First-principles data

Ti-Cu-Al compound TiCuAl2 (Cmmm, No. 65), on the lattice of TiTaAl2
functional: WC
net magnetic moment: 0.00 μB per atom

hexagonal yttrium oxide (P-3m1, No. 164), -0.5% biaxial strain in the (0001) plane
functional: DFT-PBE
volume: 13.7 Å³ per atom
measured: unstrained Y2O3 (Ia-3): volume = 15.07 Å³/atom (298 K, diffraction)

Ca-Ga compound CaGa2 (P63/mmc, No. 194), +2% biaxial strain in the (0001) plane
functional: DFT-r2SCAN
strain normal to the (0001) plane: -1.363 %

cubic tantalum carbide
functional: DFT-PBEsol
density: 14.65 g/cm³
mean distance to the nearest neighbour: 2.219 Å
lattice constant a: 4.439 Å
mean distance from the Ta site to its 6 nearest neighbours: 2.219 Å
measured: density = 14.5 g/cm³ (cubic, 293 K), a = 4.456 Å

calcium zirconium oxide Ca3Zr2O7 (I4/mmm, No. 139)
functional: DFT-PBEsol
remark: doubtful: it includes the strain energy of another functional's geometry
formation energy: -3.20 eV per atom

tantalum tungsten silicide TaWSi4 (Cmmm, No. 65), -0.75% uniaxial strain along [001]
functional: DFT-PBEsol
density of states within about 0.2 eV of the Fermi level: 0.238 states/eV per atom
energy relative to the unstrained cell: 1.127 meV/atom
uniaxial stress, positive in tension: -3.337 GPa

In2AsSb (Pmm2)
functional: LDA+SOC
volume: 23.8 Å³ per atom

Al-Ni-Cu compound Al2NiCu (Fm-3m, No. 225)
functional: DFT-PBE
lowest optical phonon at the zone centre (negative if imaginary): 136.8 cm⁻¹

copper indium aluminum oxide Cu2InAlO4 (C2/m, No. 12), -0.5% uniaxial strain along [100]
functional: DFT-PBEsol
longest distance from Al to its first shell of neighbours: 1.971 Å

magnesium phosphide (P-3m1, No. 164), -1% biaxial strain in the (0001) plane
functional: DFT-PBEsol
remark: without LO-TO splitting
highest zone-center phonon frequency: 350 cm⁻¹

BaNiOSe (Cmcm), +0.5% uniaxial strain along [100]
functional: DFT-PBE
longest distance from Se to its first shell of neighbours: 2.356 Å
mean transverse strain: -0.166 %

WMoN2 (P-3m1), +3.6% biaxial strain in the (0001) plane, other dimensions held
functional: SevenNet-l3i5 (machine-learned potential)
energy relative to the unstrained cell: 55.45 meV/atom
mean in-plane stress, positive in tension: 22.28 GPa